Calculated properties

Task: estimate the r2SCAN result for Zn3MgS2Se2 (P3m1) (-2.25% uniaxial strain along [0001]) (remark: without LO-TO splitting).
Answer: ω_max(Γ) 391 cm-1

Task: estimate the SevenNet-l3i5+D3(BJ) (machine-learned potential) result for ScSbSe2Te (R3m) (remark: without LO-TO splitting).
Answer: ω_max(Γ) 258 cm-1

Q: What does PBEsol give for CdSbS2Br (C2/m) (-3% uniaxial strain along [100]) (remark: without LO-TO splitting)?
A: The ω_max(Γ) is 307 cm-1.

Q: What does rev-vdW-DF2 give for Y2Ge2O5 (P-3m1) (remark: without LO-TO splitting)?
A: The ω_max(Γ) is 469 cm-1.

Task: estimate the PBE result for Na2CO3 (C2/m) (remark: without LO-TO splitting).
Answer: ω_max(Γ) 1405 cm-1
In the lab, Na2CO3 (C2/m) shows a highest zone-centre phonon of 1425 cm⁻¹ (film, 80 K, infrared absorption).

Task: estimate the PBE result for a sheet of GeSe (-1% biaxial strain in its plane) (remark: without LO-TO splitting).
Answer: ω_max(Γ) 226 cm-1

Task: estimate the PBEsol result for K2CuGaCl6 (Fm-3m) (remark: without LO-TO splitting).
Answer: ω_max(Γ) 285 cm-1

Task: estimate the PBEsol result for Ti2SnGeO8 (Cmm2) (on the lattice of Hf2SnGeO8) (remark: without LO-TO splitting).
Answer: ω_max(Γ) 688 cm-1